Simulation summary

formula; symmetry; theory; remark; V/N [Å3/atom]; experiment
bytízite (Cu3SbSe3); -; B3LYP; -; 23.1; volume 20.70 Å³/atom (diffraction)
tetragonal PbTiO3; P4mm; optB86b-vdW; -; 12.8; volume 12.68 Å³/atom (298 K, diffraction)
orthorhombic zinc germanium nitride; Pna21, No. 33; SCAN; -; 11.3; volume 11.40 Å³/atom (diffraction)
CsCl-type cesium bromide; Pm-3m, No. 221; HSE06+D3; -; 37.9; -
K2Si4O9 (potassium tetrasilicate); P63/m, No. 176; PBE0; -; 12.1; volume 12.00 Å³/atom (diffraction)
C15 GdFe2; Fd-3m, No. 227; revPBE+D3; -; 15.2; -
FeB-type lanthanum monosilicide; Pnma, No. 62; MACE-MPA-0 (a learned potential that was trained on PBE), at its own relaxed structure and not DFT's; -; 25.2; volume 25.16 Å³/atom (diffraction)
hcp technetium; -; PBE; -; 14.4; volume 14.30 Å³/atom (diffraction)
RbPSe6; Pca21, No. 29; AM05; -; 30.9; volume 28.92 Å³/atom (293 K, diffraction)
grossite CA2; -; PBEsol; -; 12.4; volume 12.32 Å³/atom (diffraction)
rutile nickel difluoride; -; BLYP; -; 11.8; volume 11.11 Å³/atom (diffraction)
olivine cobalt(II) orthosilicate; -; BEEF-vdW; -; 10.9; volume 10.57 Å³/atom (diffraction)
AuSe (gold monoselenide); C2/m, No. 12; r²SCAN+rVV10; -; 23.4; volume 23.02 Å³/atom (diffraction)
skutterudite CoAs3; Im-3; PBE+D3; -; 17.0; volume 17.26 Å³/atom (diffraction)
In (indium); I4/mmm, No. 139; PBEsol, at 300 K with vibrations, on the crystal relaxed again in that; -; 26.2; volume 26.02 Å³/atom (diffraction)
rock-salt lithium chloride; Fm-3m, No. 225; r²SCAN+D4; -; 16.5; volume 17.00 Å³/atom (diffraction)
GdAl2; Fd-3m; BLYP; -; 21.5; -
ZrI3 (zirconium triiodide); Pmmn, No. 59; B3LYP; it relaxed far from the starting structure; 111.4; ZrI3 (P63/mcm): volume 37.78 Å³/atom (diffraction)
vacancy-ordered double perovskite rubidium hexabromotellurate; Fm-3m, No. 225; revTPSS; -; 36.8; -
SrSeO4 (strontium selenate); P21/c, No. 14; rVV10; -; 14.9; volume 14.52 Å³/atom (diffraction)
VCl3 (vanadium(III) chloride); R-3, No. 148; PBEsol; -; 23.1; volume 22.62 Å³/atom (diffraction)
C15 NdPt2; -; revPBE; -; 20.1; volume 18.98 Å³/atom (diffraction)
scheelite-type strontium molybdate; -; rev-vdW-DF2; -; 14.7; volume 14.55 Å³/atom (diffraction)
monoclinic tungsten dioxide; P21/c, No. 14; B3LYP; -; 11.3; volume 11.09 Å³/atom (diffraction)